Simulation summary

NaZr4Se8 (space group R-3m) by DFT-r2SCAN -> shear modulus 18 GPa, Young's modulus 43 GPa
Bi2TiO5 (space group Cmc21) by DFT-r2SCAN -> density 7.30 g/cm³, energy above competing phases 14 meV/atom, cohesive energy 5.00 eV/atom
zinc-blende CdTe (space group F-43m), interstitial O by the study of a defect (r2SCAN, against HSE06's band edges) -> defect's formation energy in mid-gap, under the growth that favours it 1.60 eV, interstitial's formation energy in mid-gap, from its element -0.09 eV
Mg3TeO6 (space group R3) by r2SCAN, harmonic -> lowest optical phonon at Γ (negative if imaginary) by r2SCAN 224 cm⁻¹, highest phonon at Γ without the LO shift by r2SCAN 719 cm⁻¹, lowest phonon among the waves that double the cell (negative if imaginary) by r2SCAN 116 cm⁻¹, most imaginary phonon (negative, or 0 if there is none) by r2SCAN 0 cm⁻¹, top of the phonon spectrum by r2SCAN 771 cm⁻¹, mean phonon frequency by r2SCAN 411 cm⁻¹
CoGa4 (space group R-3m) by r2SCAN+rVV10 -> net moment 0.00 μB per atom
BiCo2O6 (space group P-31m), (2-1-12) surface by DFT-r2SCAN -> surface energy 0.97 J/m²
Hg3CdSe4 (space group I-42m) by DFT-HSE06 -> computed least direct gap 0.23 eV, computed band gap with spin-orbit coupling 0.11 eV
VFeAs2 (space group P2_1/m), (10-1) surface by DFT-r2SCAN -> surface energy 1.07 J/m²
CeNBr (space group P4/nmm), interstitial N by the study of a defect (r2SCAN, against HSE06's band edges) -> defect's formation energy in mid-gap, under the growth that favours it 3.30 eV, interstitial's formation energy in mid-gap, from its element 2.35 eV
half-Heusler ZrRuSb by DFT-PBEsol -> computed band gap 0.00 eV
BaO3 (space group Aea2) by DFT-HSE06 -> volume 17.0 Å³ per atom
γ-CuBr by r2SCAN+rVV10 -> volume 22.1 Å³ per atom [measured: volume = 23.03 Å³/atom (diffraction)]